Calculated properties

With PBEsol, we obtain for B2 PdCu a ΔHf of -0.11 eV atom⁻¹. When PdCu (Pm-3m) is measured, the formation enthalpy is -25.3 kJ/mol, or -0.131 eV/atom.
With PBEsol, we obtain for tungsten silicide (WSi2) (Pnma, No. 62) ((001)-plane biaxial strain: -1.6%) an average DOS within approximately ±0.4 eV of the Fermi level of 0.108 states/eV per atom, a strain energy of 10.58 meV atom⁻¹ and an average in-plane stress (σxx + σyy)/2 (tensile > 0) of -7.764 GPa.
Calculations on Cu2CdSiSe2Te2 (C2, No. 5) (lattice parameters set to Cu2CdSiS2Te2 values) with r2SCAN yield a ⟨dNN⟩ of 2.390 Å and a mean distance between the selenium site and the 4 closest atoms of 2.399 Å.
With r2SCAN, we obtain for Ba2Sc2O5 (C2/m, No. 12) (remark: doubtful: two programs disagree under PBEsol) a lattice parameter c of 6.292 Å.
With PBEsol+DMFT, we obtain for TaMnSe5 (P21/m) (+1.5% uniaxial strain along [010]) (remark: not the ground state) a calculated band gap Eg of 0.00 eV.
With rev-vdW-DF2, we obtain for H4NiO2I2 (Pmna, No. 53) (at 2.5 GPa) a V/N of 14.1 Å³/atom.
Calculations on infinite-layer SrCuO2 (P4/mmm, No. 123) (under uniaxial strain of +0.75% in the [001] direction) with HSE06 yield an average DOS within approximately ±0.2 eV of the Fermi level of 0.139 states/eV per atom, a strain energy of 0.402 meV atom⁻¹ and a uniaxial stress σ (positive in tension) of 1.255 GPa.
Calculations on La4AgS7 (C2/m, No. 12) with r2SCAN yield a ρ of 4.866 g cm⁻³, a ⟨dNN⟩ of 2.686 Å, a lattice constant a of 15.37 Å, a unit-cell edge length b of 4.891 Å, a lattice parameter c of 10.71 Å and a β (conventional cell) of 131.2 °.
Calculations on cadmium(II) sulfide (CdS) (R3m, No. 160) with PBE0 yield a calculated band gap Eg of 2.82 eV. Experiment gives CdS (phase not stated) a band gap of 2.4 eV (direct, bulk).
Calculations on Sb2Ga2SSe5 (P-3m1, No. 164) with r2SCAN+D3(BJ) yield a ρ of 5.678 g cm⁻³, a ⟨dNN⟩ of 2.668 Å, a lattice constant a of 3.812 Å and a mean distance between the antimony site and the 6 closest atoms of 2.803 Å.
Calculations on MgGeN2 (Cm) with vdW-DF-cx yield an effective mass of electrons of 0.21 m_0.
Calculations on Co2NiCu (P4mm, No. 99) with EAM (force field) (remark: without LO-TO splitting) yield a highest phonon wavenumber at q = 0 (without LO–TO splitting) of 310 1/cm.
With TASK, we obtain for CrRh4NiAl2 (P4/mmm, No. 123) (lattice parameters set to CrRh4NiGa2 values) a calculated band gap Eg of 0.00 eV.
With r2SCAN, we obtain for 6H-Ba4Ta2O9 (P63/m, No. 176) (at 4 GPa) a lattice constant a of 6.035 Å, a lattice parameter c of 16.15 Å, a ρ of 6.878 g cm⁻³, a ⟨dNN⟩ of 2.137 Å, a d_min(O–first shell) of 1.888 Å and a maximum distance from O to its first-shell neighbors of 2.139 Å. Experimentally, Ba4Ta2O9 (P63/m) at ambient pressure has a = 6.189, c = 16.128 Å (diffraction).
Calculations on Pt2SeS (P4/mmm, No. 123) with RPA@r2SCAN yield a ΔHf of 0.02 eV atom⁻¹.
With PET-MAD-S 1.6 (machine-learned potential), we obtain for LuNiIn2 (Cmcm) a V/N of 19.6 Å³/atom.
With r2SCAN, we obtain for Cd3HgS2Te2 (R3m, No. 160) a V/N of 30.2 Å³/atom.
Calculations on ytterbium dibromide (YbBr2) (P-3m1, No. 164) with rVV10 yield a V/N of 31.9 Å³/atom. When YbBr2 (Pnnm) is measured, the volume is 33.46 Å³/atom (diffraction).
With r2SCAN, we obtain for 15R-carborundum (R3m, No. 160) (under uniaxial strain of -1.6% in the [1-100] direction) a lattice constant a of 3.043 Å, a lattice parameter c of 37.80 Å, a ρ of 3.262 g cm⁻³, a ⟨dNN⟩ of 1.868 Å, a d_min(C–first shell) of 1.867 Å and a maximum distance from C to its first-shell neighbors of 1.892 Å. Experimentally, unstrained SiC (15R, R3m) has a = 3.07 Å (298 K) and a density of 3.21 g/cm³.
Calculations on Ag2NiGeSe4 (I-4) (spins alternating (001) planes) with PBEsol yield an average DOS within approximately ±0.4 eV of the Fermi level of 0.611 states/eV per atom, a maximum local spin moment of 0.374 μ_B and a total energy relative to the FM-initialised calculation of -0.34 meV per Ni atom.
With rVV10, we obtain for Pt2PdSe6 (P-31m, No. 162) (under +1.5% shear between [11-20] and [1-100]) a calculated band gap Eg of 0.00 eV.
With PBEsol, we obtain for YLu5Ru4Ni2 (I4/mmm) (at 1.5 GPa) an average DOS within approximately ±0.4 eV of the Fermi level of 0.535 states/eV per atom.
With TASK, we obtain for NaLiZnS2 (P3m1, No. 156) a calculated lowest direct band-gap energy E_dir of 3.535 eV. Measurements on NaLiZnS2 (alloy, P-3m1) find a band gap of 3.41 eV (UV-Vis transmission).
With rVV10, we obtain for Ni2BiCuIn8 (P422, No. 89) an average DOS within approximately ±0.4 eV of the Fermi level of 0.472 states/eV per atom.
Calculations on tetragonal yttrium disilicide with PBEsol yield an average DOS within approximately ±0.2 eV of the Fermi level of 0.408 states/eV per atom.
With mTASK, we obtain for Ag6InSn (P-6m2, No. 187) an average DOS within approximately ±0.2 eV of the Fermi level of 0.265 states/eV per atom.
With r2SCAN0, we obtain for C5BCl2MnO5 (Fdd2) (at 3 GPa) a calculated lowest direct band-gap energy E_dir of 5.986 eV.
With PET-OMat-S (machine-learned potential), we obtain for Ti4CoHg3 (P4/mmm, No. 123) (lattice parameters set to Ti4CoZn3 values) a Voigt–Reuss–Hill shear modulus of 15.87 GPa, a polycrystalline Young's modulus (Hill) of 46.55 GPa, an elastic stiffness c11 of 266.4 GPa, an elastic stiffness c12 of 202.4 GPa, an elastic stiffness c13 of 233.2 GPa and an elastic stiffness c33 of 247.6 GPa.
Calculations on Mo7Co (R-3m, No. 166) with r2SCAN (remark: not the ground state) yield a V/N of 15.2 Å³/atom.
With PBEsol, we obtain for HfRhCoGa (F-43m, No. 216) a lattice constant a of 6.126 Å, a ρ of 11.85 g cm⁻³, a ⟨dNN⟩ of 2.653 Å, a d_min(Hf–first shell) of 2.653 Å and a maximum distance from Hf to its first-shell neighbors of 2.653 Å.
With r2SCAN+SOC, we obtain for LaZnGe (P63/mmc, No. 194) a V/N of 23.1 Å³/atom.
With HSE06, we obtain for AlHf2NbO8 (I-4m2, No. 119) ((001)-plane biaxial strain: -1.6%) a V/N of 11.7 Å³/atom.